r2SCAN run on LaScAl2O6 (P-3m1) finished: average electron effective mass = 2.23 m₀
DD-PBE0 run on chalcopyrite MgSiP2 (I-42d), +1% uniaxial strain along [100], other dimensions held finished: calculated direct band gap = 1.917 eV, median ħω of optical transitions = 5.301 eV; vs experiment: unstrained MgSiP2 (chalcopyrite, I-42d): band gap 2.03 eV
PBEsol run on MgCs2Br2Cl2 (I4/mmm, tetragonal) finished: average electron effective mass = 0.38 m₀
HSE06 run on AlW2C (P63/mmc, hexagonal) finished: formation energy from the elements = 0.03 eV/atom
rVV10 run on C18H12N4 (P-1, triclinic), under 1.5 GPa pressure finished: calculated electronic band gap = 1.28 eV
MACE-MPA-0 (machine-learned potential) run on Pb4Ni3Pt2 (P3m1, trigonal) finished: lowest zone-center optical phonon frequency (negative if imaginary) = 42.61 cm⁻¹
MACE-MPA-0 (machine-learned potential) run on TaCs4Sb3N8 (P-4, tetragonal) (remark: without LO-TO splitting) finished: highest Γ-point phonon frequency = 892 cm⁻¹
LDA run on VMo2Si2 (P4/mbm, tetragonal), (001)-plane biaxial strain: +2.4% finished: mean density of states in a window of roughly ±0.2 eV centred on EF = 0.879 states/eV per atom
SevenNet-0 (machine-learned potential) run on AlPO4 (P6422) finished: average volume per atom = 14.6 Å³ per atom; vs experiment: AlPO4 (P3221): volume 12.88 Å³/atom (298 K, diffraction)
AM05 run on BiLa2As (P4/mmm, tetragonal), under 2 GPa pressure finished: calculated electronic band gap = 0.00 eV
r2SCAN run on BeNaKGeCl6 (R3, rhombohedral), (0001)-plane biaxial strain: +1% finished: average electron effective mass = 1.53 m₀
PBEsol run on MnFe3Co3 (Fmm2), -1.2% uniaxial strain along [010] finished: average volume per atom = 10.8 Å³ per atom
r2SCAN run on BaMoV2O8 (P-3m1) (remark: doubtful: two programs disagree under PBEsol) finished: reflectance at 589 nm = 14.09 %, extinction coefficient at 589 nm = 0.798, extinction coefficient at 193 nm = 0.914
WC run on HfPd8 (I4/mmm), +3% uniaxial strain along [001] finished: mean density of states in a window of roughly ±0.2 eV centred on EF = 0.972 states/eV per atom
r2SCAN+D3(BJ) run on MoW2S2Se2Te2 (P3m1, trigonal) finished: strong-absorption onset (α = 10 μm⁻¹) = 1.471 eV, reflectance at 589 nm = 36.80 %, index of refraction at 589 nm = 3.826, extinction coefficient at 589 nm = 0.961, index of refraction at 193 nm = 1.777, extinction coefficient at 193 nm = 2.006
LDA run on ZnPbMg2S4 (P3m1, trigonal), same cell size and shape as Mg2HgZnS4 (remark: doubtful) finished: hole effective mass (harmonic mean over directions) = 1.176 m₀